Ba6ScPbO2 [I4/mmm] by vdW-DF3-opt2 -> density of states within about 0.4 eV of the Fermi level 1.123 states/eV per atom
W4Te3 [R-3m] by vdW-DF-C09 -> density of states within about 0.4 eV of the Fermi level 0.725 states/eV per atom
WFeIr6 [P4/mmm] by DFT (PBEsol) -> density of states within about 0.4 eV of the Fermi level 0.711 states/eV per atom, shear modulus (Hill average) 215.1 GPa, Young's modulus (Hill average) 535.5 GPa, largest spin moment on one atom 2.915 μB, Poisson's ratio (Hill average) 0.245, longitudinal speed of sound in a polycrystal 5.538 km/s
Fe14CoNi [I4/mmm] by WC -> density of states within about 0.4 eV of the Fermi level 0.975 states/eV per atom, spin polarisation near the Fermi level 8.28 %, largest spin moment on one atom 2.403 μB
ordered HfZr0.25Ti0.75O [Cm], biaxially strained by -0.8% in the (010) plane by r2SCAN meta-GGA -> density of states within about 0.4 eV of the Fermi level 0.302 states/eV per atom, energy relative to the unstrained cell 2.406 meV/atom, mean in-plane stress, positive in tension -3.228 GPa
Co6Ga5Ge [Cmmm], without spin polarization by DFT (PBEsol) -> density of states within about 0.4 eV of the Fermi level 0.702 states/eV per atom, energy relative to the ferromagnetic start 11.38 meV per Co atom
Ta2Ir5RuSi4 [I4/mmm] by TM -> density of states within about 0.4 eV of the Fermi level 0.447 states/eV per atom
W3NbSe8 [P-6m2] by r²SCAN+D3(BJ) -> density of states within about 0.4 eV of the Fermi level 0.225 states/eV per atom
ordered Pt5Al0.5Ga0.5As [I4/mmm] by optB86b-vdW -> density of states within about 0.4 eV of the Fermi level 0.235 states/eV per atom
V11Mo [Immm], +0.75% [010] uniaxial strain by HSE06 hybrid DFT -> density of states within about 0.4 eV of the Fermi level 1.185 states/eV per atom
Ta6VFe [Pmmm] by DFT (PBEsol) -> density of states within about 0.4 eV of the Fermi level 1.007 states/eV per atom, spin polarisation near the Fermi level 0.07 %, largest spin moment on one atom 0.333 μB, energy relative to the I4/mmm order -8.946 meV/atom
U3O8 [Cmmm], biaxially strained by +2.25% in the (010) plane by r2SCAN meta-GGA (remark: doubtful) -> density of states within about 0.4 eV of the Fermi level 0.560 states/eV per atom, spin polarisation near the Fermi level 99.10 %
NbV2W9 [Immm], +3.6% shear strain between [010] and [001] by r2SCAN meta-GGA -> density of states within about 0.4 eV of the Fermi level 0.428 states/eV per atom, energy relative to the unstrained cell 7.228 meV/atom, shear stress 4.080 GPa
Sn7Ge6Si [R3m] by DFT (PBEsol) -> density of states within about 0.4 eV of the Fermi level 0.100 states/eV per atom
ordered NiGe1.5Si0.5 [Aem2] by r2SCAN meta-GGA -> density of states within about 0.4 eV of the Fermi level 0.339 states/eV per atom
Pt2Cu4Al9 [P-3m1] by MS-PBEl -> density of states within about 0.4 eV of the Fermi level 0.240 states/eV per atom
NbW2MoS8 [Pmm2], strained +2.4% in shear between [001] and [100] by r2SCAN meta-GGA -> density of states within about 0.4 eV of the Fermi level 0.265 states/eV per atom
ordered Nb3Mo0.25W0.75 [I4/mmm], biaxially strained by +1% in the (001) plane by N12 -> density of states within about 0.4 eV of the Fermi level 1.156 states/eV per atom
UOsGa5 [P4/mmm] by PBEsol+SOC -> density of states within about 0.4 eV of the Fermi level 0.829 states/eV per atom, largest spin moment on one atom 1.168 μB, largest orbital moment on one atom, in size 1.257 μB
Fe2Pd3Au [P4/mmm], collinear AFM, moments changing sign from one (100) plane to the next by DFT (PBEsol) -> density of states within about 0.4 eV of the Fermi level 0.935 states/eV per atom, largest spin moment on one atom 2.994 μB, energy relative to the ferromagnetic start 83.92 meV per Fe atom
CdCu3O4 [Pm-3n] by BEEF-vdW -> density of states within about 0.4 eV of the Fermi level 0.416 states/eV per atom
MgV2O4 [R3m] by DFT-LDA (remark: not the ground state) -> density of states within about 0.4 eV of the Fermi level 0.581 states/eV per atom, spin polarisation near the Fermi level 71.36 %, largest spin moment on one atom 1.893 μB [observed: MgV2O4 (tetragonally distorted spinel, I-4m2): ordered moment 0.47 μB (for V, neutron diffraction)]
Ag3AuIn8 [P422] by r²SCAN+SOC -> density of states within about 0.4 eV of the Fermi level 0.346 states/eV per atom
Co4CuSe8 [F-43m], +2.4% [001] uniaxial strain by SCAN -> density of states within about 0.4 eV of the Fermi level 0.461 states/eV per atom